Calculated properties

Q: What does r²SCAN give for Ca10(PO4)6Se [P-3, No. 147] (remark: without LO-TO splitting)?
A: The highest zone-center phonon frequency is 1128 cm-1.

Q: What does r²SCAN give for Ba2BiZrO6 [P-1, No. 2] (remark: has imaginary modes; without LO-TO splitting)?
A: The highest zone-center phonon frequency is 702 cm-1.

Q: What does r²SCAN give for Ag2ZrF7 [C2/c, No. 15] (remark: without LO-TO splitting)?
A: The highest zone-center phonon frequency is 530 cm-1.

Q: What does r²SCAN give for CeCuS2 [P2_1/c, No. 14] (remark: without LO-TO splitting)?
A: The highest zone-center phonon frequency is 302 cm-1.

Q: What does r²SCAN give for Cs2PdC2 [P-3m1, No. 164] (remark: without LO-TO splitting)?
A: The highest zone-center phonon frequency is 1860 cm-1.
When it is measured, the highest zone-centre phonon is 1841 cm⁻¹ (powder, Raman).

Task: estimate the r²SCAN result for Ca2Al(SO4)2ClF2·4H2O [I4/m] (remark: without LO-TO splitting).
Answer: highest zone-center phonon frequency 3500 cm-1

Q: What does r²SCAN give for NaCa3RuO6 [R-3c, No. 167] (remark: without LO-TO splitting)?
A: The highest zone-center phonon frequency is 684 cm-1.

Task: estimate the r²SCAN result for RhSbP [P2_1/c, No. 14] (remark: without LO-TO splitting).
Answer: highest zone-center phonon frequency 426 cm-1

Q: What does r²SCAN give for NaLi2PO4 [Pnma] (remark: without LO-TO splitting)?
A: The highest zone-center phonon frequency is 1119 cm-1.

Q: What does r²SCAN give for Ba3Rh2MoO9 [P6_3/mmc, No. 194] (remark: without LO-TO splitting)?
A: The highest zone-center phonon frequency is 777 cm-1.

Q: What does r²SCAN give for NaN3 [R-3m] (remark: without LO-TO splitting)?
A: The highest zone-center phonon frequency is 2195 cm-1.

Task: estimate the r²SCAN result for ZrP2S6 [P4_2/m, No. 84] (remark: without LO-TO splitting).
Answer: highest zone-center phonon frequency 633 cm-1